First-principles data

* wurtzite AlSb(11-20) surface in P6_3mc, d_slab = 8.8 Å: TPSS calculated smallest direct gap 1.389 eV; vs experimental value: bulk AlSb (zincblende, F-43m): smallest direct gap 2.22 eV (298 K, electroreflectance)
* A-type Sc2O3(0001) surface, d_slab = 22.2 Å: HSE06 calculated smallest direct gap 5.654 eV; vs experimental value: bulk Sc2O3 (Ia-3): band gap 5.7 eV
* orthorhombic HgCd4Te5 in Imm2: HSE06@PBE calculated smallest direct gap 1.089 eV; vs experimental value: HgCd4Te5 (alloy, F-43m): band gap 1.05 eV (300 K, optical transmission)
* hexagonal BN in P-6m2, atomically thin sheet, layer count 2: PW91 calculated smallest direct gap 4.525 eV; vs experimental value: BN (hexagonal layered, P63/mmc): smallest direct gap 6.36 eV (film, 300 K, photocurrent excitation spectroscopy)
* 1T-Sc2CCl2 in P-3m1, sheet, 1 layer: LDA calculated smallest direct gap 0.992 eV
* rhombohedral AgLiCl2(11-20) surface in R-3m, d_slab = 3.7 Å: PBE0@PBE calculated smallest direct gap 6.213 eV
* trigonal CuAuI2(11-20) surface in P3m1, d_slab = 6.7 Å: PBE calculated smallest direct gap 1.701 eV
* rhombohedral BiLiO3 in R-3c: PBE calculated smallest direct gap 0.643 eV; vs experimental value: BiLiO3 (Pccn): optical gap 1.8 eV (diffuse reflectance)
* rhombohedral BiSbSeTe2 in R3m: HSE06 calculated smallest direct gap 0.467 eV
* hexagonal AlGaInAs3(10-10) surface in P6_3mc, d_slab = 7.1 Å: HSE06@PBE calculated smallest direct gap 1.653 eV
* TiSiC2 in P3m1, (11-20) surface, 9.7 Å film: HSEsol calculated smallest direct gap 1.723 eV
* trigonal AlInP2(11-20) surface in P3m1, d_slab = 10.0 Å: LDA calculated smallest direct gap 1.677 eV; vs experimental value: Al0.5In0.5P (alloy, F-43m): smallest direct gap 2.69 eV (film, 5 K)
* KF in Fm-3m: PBE+D4 calculated smallest direct gap 6.323 eV; vs experimental value: band gap 10.5 eV
* trigonal ZnCdTe2(11-20) surface in P3m1, d_slab = 9.0 Å: PW91 calculated smallest direct gap 1.700 eV
* trigonal MgCd5S5Se(10-10) surface in P31m, d_slab = 6.2 Å: HSE06@PBE calculated smallest direct gap 3.051 eV
* monoclinic Sb2SeTe2 in Pm, atomically thin sheet, 1-layer: PBE+D3(BJ) calculated smallest direct gap 0.877 eV; vs experimental value: bulk Sb2SeTe2 (alloy, R-3m): band gap 0.38 eV (4.2 K, infrared transmission)